Computed values

cubic lanthanum gallate; WC; cell volume per atom 11.8 Å3/atom; vs lab value: LaGaO3 (Pnma): volume 11.74 Å³/atom (diffraction)
NiBaGe$_{2}$ [No. 166]; MACE-MPA-0 (machine-learned potential); cell volume per atom 22.5 Å3/atom
AuNi$_{2}$ZrHf [No. 65], +2% isotropic strain within the (001) plane; PET-OMat-S (machine-learned potential); cell volume per atom 16.6 Å3/atom
SnCuCo$_{2}$ [No. 225]; GGA-PBEsol; cell volume per atom 12.6 Å3/atom
Al2TeSe [P3m1]; HSE06+D3; cell volume per atom 28.4 Å3/atom
Li4EuP3 [P4/mmm]; GGA-PBEsol; cell volume per atom 16.4 Å3/atom
Sn$_{4}$Si$_{7}$C [No. 6], +1% isotropic strain within the (010) plane; r²SCAN; cell volume per atom 22.7 Å3/atom
Pd$_{2}$PtCoSi$_{5}$ [No. 156], [0001] axis strained uniaxially by -1.5%; PET-MAD-S 1.6 (machine-learned potential); cell volume per atom 15.2 Å3/atom
In6AlN3As4 [R3m]; GGA-PBEsol; cell volume per atom 17.4 Å3/atom
GaIrCaSrO$_{6}$ [No. 8], [001] axis strained uniaxially by -1%; r²SCAN; cell volume per atom 11.7 Å3/atom
B$_{13}$C$_{2}$ [No. 166]; LAK; cell volume per atom 7.5 Å3/atom
rock-salt cadmium telluride, [001] axis strained uniaxially by +1.6%; GGA-PBEsol; cell volume per atom 27.0 Å3/atom; vs lab value: unstrained CdTe (F-43m): volume 34.01 Å³/atom (diffraction)